Computed values

1. CsInTe3 (P21/c): HSE06 calculated lowest direct bandgap 1.96 eV
2. Na2Si3O7 (C2/c), compare: mixture: RPBE RPBE equilibrium volume 10.92 Å^3/atom, E_form (GGA-RPBE) -2.312 eV/atom
3. RbZn4TlSb4 (I4): r2SCAN E_f -0.17 eV/atom
4. Na2CuF4 (P21/c): r2SCAN mass density 3.67 g/cc, E_compound − E_competing phases -16 meV atom⁻¹, crystal binding energy relative to isolated atoms 3.88 eV/atom
5. CrN2 (P63/mmc): r2SCAN compression modulus 345 GPa; vs experimental value: bulk modulus 286 GPa (in situ high-pressure X-ray diffraction)
6. Sc3RhPt2Al3 (P-62m): r2SCAN E_f -1.11 eV/atom
7. Li2CuVS4 (P-42m): r2SCAN+rVV10 (remark: the crystal is unstable) exothermicity of the O2 uptake reaction 6.25 eV per molecule
8. Pb2PtI6 (P21/c): r2SCAN+rVV10 magnetic moment per atom 0.00 μB per atom